Simulation summary

Within r²SCAN+D3(BJ), P [Pa-3] (at 4.5 GPa) (remark: doubtful) is found to have a mean density of states in a window of roughly ±0.4 eV centred on E_F of 0.311 states/eV per atom.
MnNiSeS [#25] (+2% [010] uniaxial strain, lateral dimensions fixed) was studied in PBEsol+DMFT, where its largest lasting magnetic moment of any d shell in the paramagnetic regime equals 1.632 μ_B, its max. instantaneous d moment equals 2.593 μ_B and its quasiparticle mass enhancement factor m*/m_b equals 2.411.
BaCa3Ni6Cu2 [#160] was studied in MACE-MPA-0 (machine-learned potential), where its lowest zone-center optical phonon frequency (negative if imaginary) equals 67.83 1/cm.
Mn2Fe2PtNi3 [#12] was studied in PET-OMat-S (machine-learned potential), where its formation energy from the elements equals -0.1 eV/atom.
Within HSE06, Hf4ZrSe5Te5 [P3m1] (remark: doubtful: it includes the strain energy of another functional's geometry) is found to have a formation energy from the elements of -1.3 eV/atom.
Within r²SCAN, WPd4 [#87] (remark: doubtful: the average over energy may be far from the value at the Fermi level itself, and can even change the other way) is found to have a mean density of states in a window of roughly ±0.2 eV centred on E_F of 0.703 states/eV per atom.
Within TM, LaAu4Al3 [#123] (constrained to the LaAu4Ga3 lattice) is found to have a theoretical band gap of 0.0 eV.
Within PET-OMAD-S (machine-learned potential), Y3ScO6 [#148] ((10-10) plane strained biaxially by +0.75%) is found to have an E_strain of 1.234 meV per atom and a mean in-plane stress σ_∥ (positive = tensile) of 1.908 GPa.
Within rVV10, nevskite (BiSe) (under uniaxial strain of -0.75% in the [1-100] direction) is found to have a volume of 31 A^3/atom. In experiments on unstrained BiSe (Fm-3m), the volume is 26.87 Å³/atom (diffraction).
Within r²SCAN+D3(BJ), C4Cl3CoO4Ge [R3] (at 1 GPa) is found to have a ΔV/V_0 of -7.515 %.
eta-AuSn4 [#68] (orthorhombic Aea2 starting geometry) was studied in PBEsol, where its mean density of states in a window of roughly ±0.2 eV centred on E_F equals 0.443 states/eV per atom and its ΔE relative to Ccce equals 0.000 meV per atom.
Nb2WSi3C6 [#156] ([11-20]–[0001] shear strain: +2.25%) was studied in PBEsol, where its mean density of states in a window of roughly ±0.4 eV centred on E_F equals 0.385 states/eV per atom, its E_strain equals 0.958 meV per atom and its τ equals 1.113 GPa.
GaIn5As3Sb3 [#25] was studied in LAK (remark: doubtful: the gap is so narrow that the bands may be crossed or inverted), where its theoretical E_g^dir equals 0.111 eV.
Ga5As2Sb3 [I-4m2] was studied in r²SCAN, where its volume equals 26 A^3/atom.
Mg2CuAs2O8 [#2] was studied in r²SCAN (remark: doubtful), where its m_e* equals 6.07 m_e.
In4Ge4Te3S [#6] was studied in rev-vdW-DF2, where its volume equals 30 A^3/atom.